| crystal | space group | system | theory | remark | result | experimental value |
|---|---|---|---|---|---|---|
| tetragonal TaTiSb | I4/mmm | - | r²SCAN | without LO-TO splitting | highest zone-center phonon 246 cm-1 | - |
| MgZrTiO5 | Cmc21 | at 4 GPa | GGA-PBEsol | without LO-TO splitting | highest zone-center phonon 762 cm-1 | - |
| tetragonal TaO₂ | P4₂/mnm | lattice fixed to that of VO₂ | GGA-PBEsol | - | lowest optical phonon at the zone centre (negative if imaginary) -262.2 cm⁻¹ | - |
| monoclinic GaInS₂Se | Cm | - | MACE-MPA-0 (machine-learned potential) | - | volume 26.5 Å³/atom | - |
| tetragonal Ga₃InP₂Sb₂ | P4̄m2 | - | GGA-PBEsol | - | volume 25.5 Å³/atom | - |
| monoclinic Pb₂O₃ | P2₁/c | +3% strain applied along the [100] axis | r2SCAN+rVV10 | - | volume 15.5 Å³/atom | unstrained Pb2O3 (P21/c): volume = 15.28 Å³/atom (diffraction) |
| rhombohedral AlCrCl₆ | R3̄ | - | GGA-PBEsol | - | electron effective mass 2.05 m_e | - |
| TaW3Mo3Al | R3 | - | GGA-PBEsol | - | bulk modulus 257 GPa | - |
| cubic perovskite BaNbO3 | Pm-3m | at 10 GPa | HSEsol | - | calculated band gap 0.00 eV | - |
| tetragonal Zr₂TiMgC | P4/mmm | - | HSE | doubtful: it includes the strain energy of another functional's geometry | formation energy -0.41 eV/atom | - |
| SiCO2Cl | C2/m | - | r²SCAN | without LO-TO splitting | highest zone-center phonon 1695 cm-1 | - |
| orthorhombic InSc₂Al | Pmmm | - | r²SCAN | - | density of states within about 0.2 eV of the Fermi level 0.788 states/eV per atom; mean Fermi velocity 2.977 10⁵ m/s; Drude plasma energy (mean over directions) 3.595 eV; resistivity times mean free path, ρλ (mean over directions) 16.05 10⁻¹⁶ Ω m² | - |